DFT (LDA) run on TiIrAg2 (P4/mmm) finished: net spin moment = 0.02 μB/atom
N12 run on NdSeF (Cmme, no. 67), keeping the NdTeF lattice finished: net spin moment = 0.00 μB/atom
DFT-PBEsol run on Y6AlCr2N3 (C2/m, no. 12) (remark: not the ground state) finished: net spin moment = 0.65 μB/atom
LDA+U run on KFeO3 (R3, no. 146) finished: net spin moment = 0.00 μB/atom
DFT-PBEsol run on Pt7Ni (Fm-3m, no. 225), +1% isotropic strain within the (001) plane (remark: doubtful) finished: net spin moment = 0.23 μB/atom
DFT-HSE06 run on Lu3CoNi2 (P4/mmm, no. 123) finished: net spin moment = 0.27 μB/atom
r2SCAN+rVV10 run on TiPt2Se4Te2 (P-3m1) finished: net spin moment = 0.03 μB/atom
PBEsol+SOC run on VFeRhPt (Pmmm) (remark: doubtful) finished: net spin moment = 0.43 μB/atom
DFT-r2SCAN run on TaNi2 (P6/mmm, no. 191), keeping the MoNi2 lattice finished: net spin moment = 0.00 μB/atom
DFT-HSE06 run on CuAg2Ni3O6 (C2/m, no. 12) finished: net spin moment = 0.25 μB/atom
DFT-PBEsol run on gadolinium vanadate (P4/nbm, no. 125), -1% uniaxial strain parallel to [110] finished: net spin moment = 1.17 μB/atom
v2-sregTM run on MnIn2 (P4/mmm) finished: net spin moment = 1.01 μB/atom
optB88-vdW run on L10 PtMn, +2.25% isotropic strain within the (110) plane finished: net spin moment = 0.00 μB/atom
DFT-PBEsol run on ScCo2Pb (Fm-3m) finished: net spin moment = 0.27 μB/atom
DFT-PBEsol run on CoAgNi4Ga2 (I4/mmm, no. 139) finished: net spin moment = 0.25 μB/atom
DD-r2SCANH run on GdCuO2 (P63/mmc), at 4.5 GPa finished: net spin moment = 1.75 μB/atom
PBEsol+U+SOC run on PrYO2 (R-3m, no. 166) finished: net spin moment = 0.49 μB/atom
DFT-PBEsol run on D03 Fe3Ge, +3% isotropic strain within the (110) plane finished: net spin moment = 1.34 μB/atom [experiment: unstrained Fe3Ge (Fm-3m): saturation moment per atom 1.323 μB (saturation magnetisation)]
DFT-HSE06 run on Li3RhO4 (Cmmm, no. 65), +2% isotropic strain within the (010) plane finished: net spin moment = 0.00 μB/atom
DFT-HSE06 run on Fe3NiCo2 (Cmmm, no. 65) (remark: doubtful: the cell isn't fully relaxed) finished: net spin moment = 2.41 μB/atom
vdW-DF-C09 run on FeRhPt4 (Amm2, no. 38) finished: net spin moment = 0.77 μB/atom
rVV10+SOC run on MnFeTe2 (P-4m2, no. 115) finished: net spin moment = 0.94 μB/atom
BEEF-vdW run on Eu2O2S (P-3m1, no. 164) finished: net spin moment = 2.40 μB/atom
DFT-HSE06 run on NbRu2Fe (I4/mmm) finished: net spin moment = 1.22 μB/atom
DFT (LDA) run on ScCo (Pm-3m) finished: net spin moment = 0.00 μB/atom
optPBE-vdW run on Rh3CoGa2 (P2/m, no. 10) finished: net spin moment = 0.45 μB/atom
r2SCAN+rVV10 run on TiCo2Pt (P4/mmm, no. 123), under biaxial strain of -2.25% in the (001) plane, other dimensions fixed (remark: doubtful) finished: net spin moment = 0.46 μB/atom
HISS run on NiGeF6 (R-3, no. 148) finished: net spin moment = 0.25 μB/atom
revTPSS run on XA-type Fe2CoSi finished: net spin moment = 1.24 μB/atom [experiment: saturation moment per atom 1.248 μB (inverse Heusler Xa (Hg2CuTi type))]
AM05 run on L12 CrPt3 (Pm-3m) finished: net spin moment = 0.66 μB/atom [experiment: saturation moment per atom 0.545 μB (Cu3Au type, 0 K, ordered state)]
MS2 run on Mn3CdN (Pm-3m, no. 221), keeping the Mn3ZnN lattice finished: net spin moment = 1.95 μB/atom
SOGGA run on CoPdSi (F-43m, no. 216), keeping the IrPdSi lattice finished: net spin moment = 0.01 μB/atom